First-principles data

## uzonite (As$_{4}$S$_{5}$)
r2SCAN+D4 results
mean atomic volume: 25.6 Å³/atom
experiment: volume 25.17 Å³/atom (diffraction)

## tetragonal AgTe$_{2}$ in P$\bar{4}$2$_{1}$m
DFT (r2SCAN) results
calculated density: 6.76 g/cm3
energy above the lowest-energy combination of other phases: 66 meV atom⁻¹
cohesion energy: 2.45 eV/atom
density of states at the Fermi energy: 0.34 per eV per atom

## Li6BN3 in R-3
DFT (r2SCAN) results
E$_{form}$: -0.65 eV/atom

## alpha-FeSO$_{4}$
constrained RPA (on PBEsol's bands without spin) results
U_cRPA (frontier d bands): 5.3 eV
Hund's exchange J$_{H}$ of the frontier d bands from constrained RPA: 0.57 eV
cRPA U/W ratio of the frontier d bands: 2.58
ratio of the intersite electron-transfer energy cost to the hopping-induced orbital broadening: 5.52